Computed values

B3PW91 predicts that CdPb<sub>3</sub>Se<sub>2</sub>Te<sub>2</sub> in R-3m ((11-20)-plane biaxial strain: +1.5%, cell clamped out of plane) has a theoretical band gap of 1.44 eV.
r2SCAN predicts that Hg<sub>2</sub>SrP<sub>2</sub> in P-3m1 has a theoretical band gap of 0.00 eV.
PBEsol predicts that ordered Sn<sub>0.25</sub>Ge<sub>0.75</sub>S in Pmmm has a theoretical band gap of 0.00 eV. Experimentally, Sn0.25Ge0.75S (Pnma) has a band gap of 1.4 eV (nanostructure, diffuse reflectance).
HSE06 gives Ca<sub>2</sub>Ba<sub>2</sub>Sb<sub>2</sub>Se in I4/mmm a theoretical band gap of 1.04 eV.
r2SCAN gives pyrite-type PbO<sub>2</sub> in Pa-3 (+3% uniaxial strain parallel to [001]) a theoretical band gap of 0.00 eV. When unstrained PbO2 (β, P42/mnm) is measured, the optical gap is 1.7 eV.
mBJ predicts that Al<sub>7</sub>P<sub>4</sub>Sb<sub>3</sub> in R3 (biaxially strained by -1% in the (11-20) plane) has a theoretical band gap of 1.81 eV.
r2SCAN predicts that FeB in Pnma (AFM stacking of FM (010) layers) has a theoretical band gap of 0.00 eV. When FeB (Pnma) is measured, the band gap is 0 eV (a metal, no gap).
SCAN0 gives In2Ga2AlSb5 in C2221 a theoretical band gap of 1.18 eV.
HSE06 gives Ge1 Pb3 S1 Se2 Te1 in C2/m (in the unit cell of Pb3SnTeSSe2) a theoretical band gap of 0.84 eV.
PBEsol0+SOC gives Sn<sub>2</sub>H<sub>6</sub>Cl<sub>5</sub>SeTa in Cmc2<sub>1</sub> a theoretical band gap of 4.01 eV.
HSE06 gives IrFeCaGe<sub>2</sub> in F222 (ordered, space group I-4m2) a theoretical band gap of 0.00 eV.
revTPSS predicts that Ta<sub>2</sub>Sr<sub>3</sub>O<sub>8</sub> in R-3m (+2% uniaxial strain parallel to [1-100]) (remark: doubtful: the cells may differ in a second way, such as a distortion that only some of them made, so their differences needn't come from the stated change) has a theoretical band gap of 4.25 eV.